Formula; Symmetry; Case; lab value; Functional; Remark; Result
FeLiP2O7; P2_1, #4; (001) plane strained biaxially by +3%, remaining dimensions unchanged; unstrained FeLiP2O7 (P21): optical gap 2.58 eV (single crystal, absorption edge in optical transmission); GGA-PBEsol; doubtful; calculated Eg 1.01 eV
MoW3S2Te6; Pm, #6; (001) plane strained biaxially by +2%, remaining dimensions unchanged; -; GGA-PBEsol; -; calculated Eg 0.00 eV
HfGeO4; Pmn21; +0.8% biaxial strain in the (001) plane; unstrained HfGeO4 (I41/a): volume 10.34 Å³/atom (diffraction); PET-MAD-S 1.6 (machine-learned potential); -; volume per atom 17.8 A^3/atom
ilmenite-type SnZnO3; -; -; -; GGA-PBEsol; -; harmonic mean of the directional hole effective masses 2.678 m_0
ordered Hf0.5Zr0.5S2; P2/m, #10; ε_biax = +1% in the (100) plane; -; GGA-PBEsol; doubtful; electron band mass 0.59 m_0
LuNiGa intermetallic; Pnma, #62; -; -; GGA-PBE; -; maximum local spin moment 0.000 μ_B
hafnium niobium oxide (Hf3NbO8); P-4m2, #115; ε_biax = +1% in the (001) plane; -; r²SCAN; -; calculated Eg 0.00 eV
calcium tantalum tin oxide (Ca2TaSnO6); P4/mmm, #123; -; -; MACE-MPA-0 (machine-learned potential); -; volume per atom 13.5 A^3/atom
B2 GaRu; Pm-3m, #221; -; -; PET-MAD-S 1.6 (machine-learned potential); without LO-TO splitting; top zone-centre optical mode 211 cm⁻¹
TaWMoAs3; P3m1; -; -; revPBE; -; calculated Eg 0.00 eV
MgPt intermetallic; R-3m, #166; -; MgPt (P213): formation enthalpy -157 kJ/mol (give or take 0.022, at 298 K, by solution calorimetry); GGA-PBE; -; E_f -0.49 eV per atom
Au3In2; C2/m; on the lattice of Au3Cd2; -; GGA-PBEsol; -; near-Fermi-level density of states (DOS, window half-width ≈ 0.2 eV) 0.385 states/eV per atom
Ti3SiGe4; P3m1, #156; keeping the Sn3SiGe4 lattice; -; GGA-PBE; -; "average nearest-neighbor distance 2.569 angstrom; ⟨dNN⟩ (Ti site, 4-fold coordination) 2.744 angstrom"
lead zirconium titanium oxide (Pb3ZrTi2O9); P4/mmm, #123; -; -; GGA-PBEsol; -; volume per atom 12.8 A^3/atom
technetium oxide (TcO3); Pm-3m, #221; -; -; LDA; -; K0 247 GPa
barium strontium ruthenium oxide (BaSrRu2O6); Amm2, #38; ε_biax = +1.5% in the (100) plane; -; revPBE; -; magnetic moment 0.13 μB per atom
Hf2WNb2N5; Immm; -; -; GGA-PBEsol; -; E_f -1.28 eV per atom
In3GaSe4; I422; -2.4% biaxial strain in the (110) plane; -; GGA-PBEsol; -; "a-axis lattice constant 7.764 angstrom; lattice parameter c 6.531 angstrom; calculated density 6.164 g/cm^3; average nearest-neighbor distance 2.764 angstrom; shortest Se–neighbor distance in the first coordination shell 2.603 angstrom; longest Se bond length in the first coordination shell 2.616 angstrom"
niobium selenide (NbSe2); -; ultrathin sheet, ε_biax = +2.4% in plane; -; RPBE; -; "near-Fermi-level density of states (DOS, window half-width ≈ 0.2 eV) 1.000 states/eV per atom; strain-induced change in total energy 13.97 meV/atom; mean in-plane stress (σxx + σyy)/2 (negative in compression) 2.455 N/m"
Zr4Co4Sb3As; P-43m; -; -; RPBE; -; K0 134 GPa
copper calcium gallium selenide (CuCa2GaSe4); I-42m, #121; -; -; GGA-PBE; -; lowest zone-centre optic mode frequency (negative when imaginary) 50.56 cm⁻¹
PdRh3; Pm-3m; -; -; GGA-PBEsol; -; "Voigt-Reuss-Hill Poisson ratio ν_VRH 0.293; vL (polycrystal) 5.950 km/s; polycrystalline transverse sound velocity 3.217 km/s; θD from the mean sound velocity 446.2 K"
ZrSeTe; P-6m2, #187; keeping the WSeTe lattice; -; GGA-PBE; -; near-Fermi-level density of states (DOS, window half-width ≈ 0.2 eV) 0.733 states/eV per atom
BaPbN2C2S2Cl2; Pm; -2.4% uniaxial strain along [010]; -; HSE06@PBE; -; calculated Eg 3.84 eV